1. CdZn3S2Se2 in Pm: HSE06 theoretical minimum direct band gap 2.409 eV
2. Ba2TlSbO6 in #87, at a pressure of 4 GPa: HSE06 theoretical minimum direct band gap 1.829 eV
3. AgInSe2O8 in #12: MS2 theoretical minimum direct band gap 1.335 eV
4. calcium chloride CaCl2 in #136: LDA theoretical minimum direct band gap 5.061 eV [experimental value: CaCl2 (Pnnm): band gap 10.5 eV (single crystal, XPS and quantum yield)]
5. rubidium potassium oxide RbKO2 in #15: B1WC theoretical minimum direct band gap 3.696 eV
6. Zn4SnGeO8 in #216: TASK theoretical minimum direct band gap 2.496 eV
7. calcium thallium iodide CaTl2I4 in #12: HSE06 theoretical minimum direct band gap 3.531 eV
8. cubic antiperovskite Mg3NSb, +0.8% equibiaxial strain in (001): HSE06 theoretical minimum direct band gap 1.503 eV [experimental value: Mg3NSb (Pm-3m): smallest direct gap 1.3 eV (film, 295 K, optical absorption onset)]
9. SnHfSi2O8 in #10: SOGGA theoretical minimum direct band gap 2.008 eV
10. GaAsS4 in #82: PBE0 theoretical minimum direct band gap 4.035 eV
11. C3FN in #11: r2SCAN+rVV10+SOC theoretical minimum direct band gap 4.839 eV
12. YGaAl2N4 in Pmm2, +3.6% uniaxial strain along [010]: HSE06 theoretical minimum direct band gap 3.536 eV, E_strain 5.855 meV/atom, applied uniaxial stress (σ > 0 for tension) 3.974 GPa